Computed values

Task: estimate the PBE result for Al replacing Fe in vanadium iron boride (VFeB2) in Amm2 (1 out of 7).
Answer: length of lattice vector a 2.942 Å, b lattice parameter 3.042 Å, lattice constant c 7.788 Å, average distance from the dopant site to its 7 nearest neighbors 2.273 Å and relative change in mean atomic volume 1.128 %

Task: estimate the HSE06@PBE result for NaAg2SbS4 (100) in I-42m (9.1-Å-thick slab).
Answer: calculated direct gap E_g,dir 2.267 eV

Task: estimate the PBEsol result for iron palladium (10-10) in R-3m (6.2-Å-thick slab).
Answer: work function 4.7 eV

Q: What does rev-vdW-DF2 give for chromium(III) oxychloride in Pmmn?
A: The highest spin magnetic moment among all atomic sites is 2.831 Bohr magnetons.

Task: estimate the PBEsol result for a (11-20) slab of silver copper iodide (AgCuI2) in P3m1 (10.8-Å-thick slab).
Answer: surface formation energy 0.1 J m⁻²

Q: What does SCAN give for zirconium platinum silicide (ZrPtSi) in F-43m?
A: The calculated direct gap E_g,dir is 2.195 eV.

Task: estimate the rev-vdW-DF2 result for the (100) surface of NbP in I41md (8.4 Å film).
Answer: calculated VBM–CBM gap 0.0 eV
As measured, bulk NbP (I41md) has a band gap of 0 eV (a metal, no gap).

Task: estimate the PBEsol result for the (100) surface of CoAg2Cu in Ama2 (6.5 Å film).
Answer: work function 4.8 eV

Q: What does PBEsol give for a (010) slab of rubidium thallium telluride (RbTlTe) in Pnma (10.2-Å-thick slab)?
A: The ionization potential (IP) is 3.8 eV.

Q: What does PET-MAD-S 1.6 (machine-learned potential) give for bcc niobium (001) (6.6-Å-thick slab)?
A: The surface formation energy is 2.6 J m⁻².
Experiment gives Nb (Im-3m) a mean surface energy of 2.1 J/m² (high temperature, printed temperature unit doubtful).

Q: What does HSEsol give for scandium indium oxide (ScInO3) in R3c?
A: The calculated VBM–CBM gap is 4.3 eV.

Q: What does PBE0@PBE give for AlBN2 (11-20) in P3m1 (8.6-Å-thick slab)?
A: The calculated VBM–CBM gap is 4.6 eV.

Task: estimate the HSE06@PBE result for a neutral vacancy on the Se sublattice (site 3 of 3) in ordered WSe1.5Te0.5 in P-1 (24 atoms/cell).
Answer: calculated widest gap in the density of states around E_F 1.068 eV and calculated gap between the highest occupied and lowest unoccupied levels 1.068 eV

Task: estimate the PBEsol result for ordered HgS0.5Se0.5 (11-20) in P3m1 (8.5-Å-thick slab).
Answer: average nearest-neighbor distance ⟨d_NN⟩ 2.516 Å, geometric slab thickness excluding atomic radii 6.998 Å and closest atom–atom distance 2.477 Å

Task: estimate the r2SCAN+SOC result for a (010) film of intermetallic MgAl5 (around 7 Å thick, {110} surface in the parent cubic setting, substitutional In on the outermost Al sites).
Answer: DOS near E_F (about ±0.2 eV) 0.415 states/eV per atom

Q: What does PBE give for the (110) surface of CsRbGeF6 in F-43m (6.4 Å film)?
A: The ionization potential (IP) is 8.0 eV.